Calculated properties

compound  symmetry  system  lab value  method  remark  result
NaCaSb  Pnma  -  -  DFT (PBE)  -  computed band gap 1.2 eV
Ti₃MoC₂Se₂  P2₁/m  -  -  DFT (PBE)  -  volume 14 Å³ per atom
Hf₄ZnC₂N  R3̄m  -  -  r2SCAN meta-GGA  -  shear modulus 131 GPa; Young's modulus 316 GPa
WOsSi  F-43m  -  -  rev-vdW-DF2  -  computed band gap 0.0 eV
Lu₃AlO₆  Cmc2₁  -  -  DFT (PBE)  -  density 8.51 g/cm³; energy above competing phases 32 meV/atom; cohesive energy 6.84 eV/atom
Ba4P2O  I4/mmm  -  -  r2SCAN meta-GGA  -  computed least direct gap 0.98 eV
CoMnPN₃  Cc  -  -  r2SCAN+rVV10  -  formation energy -0.5 eV per atom
KTl₂CrCl₆  R3̄  -  -  r2SCAN meta-GGA  -  largest atomic moment 2.70 μB; magnetisation 0.12 T; lead of parallel spins over the best other order 0.0 meV per magnetic atom
NiTcO₃  P3̄1c  -  -  r2SCAN+U  -  net magnetic moment 0.0 μB per atom
Sr₂MgMn₂Bi₂O₂  I4/mmm  -  -  r2SCAN meta-GGA  -  computed band gap 0.6 eV
Ti₃SnN  Pm3̄m  -  -  DFT (PBE)  -  density 6.15 g/cm³; energy above competing phases 60 meV/atom; cohesive energy 5.73 eV/atom; states at Fermi level 1.38 per eV per atom
Zr₂InH  I4/mcm  -  -  r2SCAN meta-GGA  -  density 7.01 g/cm³; energy above competing phases -12 meV/atom; cohesive energy 4.52 eV/atom; states at Fermi level 0.41 per eV per atom
cubanite (CuFe2S3)  Pnma  element: Fe  -  r2SCAN+U+V (U and V by linear response)  -  band gap by r2SCAN+U+V 0.50 eV
Ca₂ZnN₂  I4/mmm  -  -  DFT (PBE)  -  density 3.54 g/cm³; energy above competing phases -129 meV/atom; cohesive energy 3.80 eV/atom
LiCaYF₆  P3  -  -  r2SCAN meta-GGA  -  formation energy -4.1 eV per atom
Mn3Al2Si4  C222  -  -  r2SCAN meta-GGA  -  volume 12 Å³ per atom
PtPb₂  Pa3̄  -  -  r2SCAN meta-GGA  -  volume 26 Å³ per atom
Gd6MgSb2  P-62m  -  -  DFT (PBE)  -  formation energy -0.5 eV per atom
MnBr  R-3m  -  -  r2SCAN+U+rVV10 fit to orders, mean field  -  mean-field Néel temperature by the fit to orders 1938 K
Dy₄Te₃S₄  C2/m  -  -  r2SCAN meta-GGA  -  formation energy -2.0 eV per atom
NaGaO₂ (sodium metagallate)  Pna2₁  -  density 3.91 g/cm³ (β-NaFeO2 type)  r2SCAN meta-GGA  -  density 3.95 g/cm³; energy above competing phases -118 meV/atom; cohesive energy 4.46 eV/atom
kesterite-type Cu₂ZnGeTe₄  -  -  -  HSE06 with spin-orbit coupling  -  computed band gap 0.5 eV
GdPt  Pnma  -  volume 22.25 Å³/atom (diffraction)  r2SCAN meta-GGA  -  volume 23 Å³ per atom
Mn₂VO₄  Cm  -  -  r2SCAN+U  -  computed band gap 0.2 eV
La₃Mg₄Cd₄  R3̄m  -  -  r2SCAN meta-GGA  -  shear modulus 26.7 GPa; Young's modulus 65.8 GPa
Pb₂Bi₄Sb₂Te₁₁  R3̄m  -  -  r2SCAN meta-GGA  -  computed band gap 0.7 eV
SrLu₂O₄ (strontium lutetium oxide)  Pnma  -  -  r2SCANh  -  computed least direct gap 5.03 eV; density 8.58 g/cm³; energy above competing phases -26 meV/atom
LaBi₂O₄I  P4/mmm  -  volume 19.32 Å³/atom (diffraction)  DFT (PBE)  -  volume 20 Å³ per atom
LiBaBr₂Cl  Cmcm  -  -  r2SCAN meta-GGA  -  density 4.03 g/cm³; energy above competing phases 48 meV/atom; cohesive energy 3.83 eV/atom
BaLaCuSe₃  Cmcm  -  -  DFT (PBE)  -  volume 28 Å³ per atom
ScMn₃Fe₃P₄  P6̄m2  -  -  r2SCAN meta-GGA  the magnetic order is undecided  net magnetic moment 1.1 μB per atom
CsAgHfTe₃  P2₁/m  -  -  r2SCAN+rVV10  -  net magnetic moment 0.0 μB per atom